Calculated properties

Calculations on Ti2LiO4 (#74) with r2SCAN+U yield a theoretical energy band gap of 0.26 eV.

Experiment gives ZrO2 (phase not stated) a band gap of 5.8 eV. With HSE06 hybrid DFT, we obtain for ZrO2 (#12) a theoretical energy band gap of 6.13 eV.

Calculations on TcTi2O6 (#44) with HSE06 hybrid DFT yield a theoretical energy band gap of 2.22 eV.

When CuSiO3 (dehydrated dioptase, R-3) is measured, the band gap is 3.52 eV (powder, 300 K, UV-VIS reflectance). Calculations on CuSiO3 (#55) with r2SCAN+U yield a theoretical energy band gap of 2.28 eV.

Calculations on CdHgPoTe (#55) (no spin) with r2SCAN+rVV10 yield a theoretical energy band gap of 0.32 eV.

Calculations on VBeYO4 (#11) with r2SCAN meta-GGA yield a theoretical energy band gap of 0.87 eV.

Calculations on Lu3B5O12 (#53) with HSE06 hybrid DFT yield a theoretical energy band gap of 7.14 eV.

Calculations on Ba2TeF2 (#139) with r2SCAN+rVV10 yield a theoretical energy band gap of 2.68 eV.

With r2SCAN+rVV10, we obtain for SnO6N2 (#29) a theoretical energy band gap of 2.28 eV.

Calculations on Sn2Na2Se3 (#9) (start: r²SCAN) with GW (G0W0@r2SCAN) yield a theoretical energy band gap of 2.36 eV.

With r2SCAN meta-GGA, we obtain for Nb2SrO5 (#65) a theoretical energy band gap of 0.00 eV.

Calculations on MnSrGeO5 (#19) with r2SCAN+U yield a theoretical energy band gap of 1.10 eV.

Calculations on GaNbWO6 (P-1) with r2SCAN meta-GGA yield a theoretical energy band gap of 0.44 eV.

Calculations on TiLiSCl3 (#162) with rev-vdW-DF2 yield a theoretical energy band gap of 0.30 eV.

Experiment gives Li3PO4 (γ, Pnma) a band gap of 8.0 eV (single crystal). With GW (G0W0@r2SCAN), we obtain for β-Li3PO4 (#31) a theoretical energy band gap of 9.90 eV.

Calculations on HfNiTe4 (#164) with r2SCAN+rVV10 yield a theoretical energy band gap of 0.00 eV.

With GW (G0W0@HSE06), we obtain for ReSn4Na15O18F2 (#3) (start: HSE06) a theoretical energy band gap of 3.34 eV.

Calculations on pyrochlore In2Mn2O7 with r2SCAN+U yield a theoretical energy band gap of 1.78 eV.

Calculations on MoVO5F (#1) with HSE06 hybrid DFT yield a theoretical energy band gap of 2.47 eV.

Calculations on Bi2MoO5 (P1) with r2SCAN+rVV10 yield a theoretical energy band gap of 0.00 eV.

Calculations on AlO(OH) (Pca21) with r2SCAN meta-GGA yield a theoretical energy band gap of 6.86 eV.

Calculations on MnTa9Nb2S6 (Pma2) with r2SCAN+rVV10 yield a theoretical energy band gap of 0.00 eV.

With r2SCAN meta-GGA, we obtain for Pd2La2O7 (#227) a theoretical energy band gap of 0.80 eV.

Calculations on GaZn2Sc (#63) with r2SCAN meta-GGA yield a theoretical energy band gap of 0.00 eV.

Calculations on V3CaLi3O3H9F23 (#143) (start: r²SCAN) with GW (G0W0@r2SCAN) yield a theoretical energy band gap of 8.50 eV.

Calculations on MoAlLaNaO6 (#129) with HSE06 hybrid DFT yield a theoretical energy band gap of 1.59 eV.

As measured, BeO (P63mc) has a band gap of 10.6 eV. Calculations on wurtzite BeO (P63mc) with HSE06 hybrid DFT yield a theoretical energy band gap of 9.57 eV.

With HSE06 with spin-orbit coupling, we obtain for Sb2S (#166) a theoretical energy band gap of 0.00 eV.

Experimentally, V2O5 (orthorhombic alpha-V2O5, Pmmn) has an optical gap of 2.47 eV (powder, UV-Vis absorption). Calculations on V2O5 (#12) with DD-r2SCANH yield a theoretical energy band gap of 2.24 eV.

Calculations on ordered KGa0.5Al0.5S2 (#82) with HSE06 hybrid DFT yield a theoretical energy band gap of 4.28 eV.

With r2SCAN meta-GGA, we obtain for V4Mn3C2 (I4/mmm) a theoretical energy band gap of 0.00 eV.

Calculations on Zn2Sb2Te5 (#166) with HSEsol yield a theoretical energy band gap of 0.84 eV.